Calculated properties

1. Ga2Te5 [I4/m], Na substituting for Te (4-fold site), 1 in 20: HSE06 (remark: doubtful: it includes the strain energy of another functional's geometry) substitution energy -0.80 eV
2. Ta4Al3 [P6/mmm], Hf substituting for Ta (8-fold site), 1 in 16: r2SCAN lattice constant a 5.128 Å, lattice constant c 5.127 Å, mean distance from the doped site to its 8 nearest neighbours 2.835 Å, change in volume per atom 0.776 %
3. (1 0 1) V3Cr2Ru surface [No. 123], 5.5 Å film: HSE06 work function 3.86 eV
4. La2Y3ScTe6 [No. 2], neutral La vacancy defect (v_La), 36-atom cell: HSE06 density of states within about 0.4 eV of the Fermi level 0.509 states/eV per atom
5. La6Cu3Zn10In2Ga9 [No. 3], far pair: LDA (remark: doubtful: the average over energy may be far from the value at the Fermi level itself, and can even change the other way) density of states within about 0.4 eV of the Fermi level 0.389 states/eV per atom
6. (1 0 0) MnFe2Ni3 surface [No. 12], 7.4 Å film: PBEsol density of states within about 0.2 eV of the Fermi level 1.424 states/eV per atom, spin polarisation near the Fermi level -19.59 %, largest spin moment on one atom 2.746 μB
7. zinc-blende BeS [F-43m], Sb substituting for Be, 1 in 16: PBEsol+D3 (remark: doubtful: the moment doesn't fit the electron count, so bands are partly filled on this k-mesh) net spin moment of the cell 0.778 μB, largest spin moment on one atom 0.131 μB
8. Y2CoIr2Rh [No. 12]: HSE06 density of states within about 0.4 eV of the Fermi level 0.598 states/eV per atom, shear modulus (Hill average) 69.61 GPa, Young's modulus (Hill average) 185.6 GPa, highest zone-centre vibration of the computed cell 242.4 cm⁻¹, Poisson's ratio (Hill average) 0.333, longitudinal speed of sound in a polycrystal 4.824 km/s
9. (0 1 0) Cr2Ag2SbS6 surface [No. 12], 16.1 Å film: LDA electron affinity 4.81 eV
10. (0 0 1) Nb6Mo5Ge surface [No. 71], 13.5 Å film: HSE03 density of states within about 0.2 eV of the Fermi level 0.631 states/eV per atom
11. Y2Rh3Cu [No. 166], neutral Y vacancy defect (v_Y), 24-atom cell: vdW-DF2 (remark: doubtful: the average over energy may be far from the value at the Fermi level itself, and can even change the other way) density of states within about 0.4 eV of the Fermi level 0.766 states/eV per atom
12. (1 1 0) ThNiPb surface [No. 216], 9.3 Å film: HSEsol+SOC ionization energy 3.59 eV
13. TaRh5Ga4 [No. 123], neutral Rh vacancy defect (v_Rh) (14-fold site), 40-atom cell: PBEsol density of states within about 0.4 eV of the Fermi level 0.401 states/eV per atom
14. LaZr2Ir2 [No. 139], neutral interstitial Ir (Ir_i), 25-atom cell, from the pure elements: PBEsol formation energy -0.15 eV
15. YFBr2 [No. 71], two-dimensional (2D) nanosheet, 2 layers: vdW-DF2 ionization energy 7.68 eV
16. ilmenite-type magnesium metatitanate: vdW-DF3-opt1 volume 10.2 Å³ per atom; vs expt.: volume 10.26 Å³/atom (diffraction)
17. BeCd2ZnS4 [No. 160]: PBEsol elastic Debye temperature 287.1 K
18. LaZnAl2Si [No. 107], neutral La-on-Al antisite (La_Al), 25-atom cell: HSE06 density of states within about 0.4 eV of the Fermi level 0.383 states/eV per atom
19. Co2Pd3Ni4 [C2/m], (110) surface, 10.2 Å film: r²SCAN+rVV10 density of states within about 0.2 eV of the Fermi level 0.960 states/eV per atom, spin polarisation near the Fermi level -74.27 %, largest spin moment on one atom 2.233 μB
20. ordered Ge0.3125Si0.6875 [No. 8]: GFN1-xTB (tight binding) calculated widest gap near the Fermi level 0.378 eV, calculated gap between filled and empty levels 0.378 eV
21. Hf2ZrN [No. 52], neutral N vacancy defect (v_N), 32-atom cell: HSE12s density of states within about 0.4 eV of the Fermi level 0.453 states/eV per atom
22. Nb2O2F3 [C2/c]: r²SCAN+rVV10 formation energy -3.04 eV per atom
23. tin sesquiselenide (Sn2Se3) [No. 166]: PBEsol+D3(BJ) density of states within about 0.2 eV of the Fermi level 0.355 states/eV per atom
24. Cd5Sn3Se8 [R-3m], neutral Sn-on-Cd antisite (site 2 of 3), 32-atom cell, from the pure elements: MACE-MPA-0 (machine-learned potential) formation energy 0.12 eV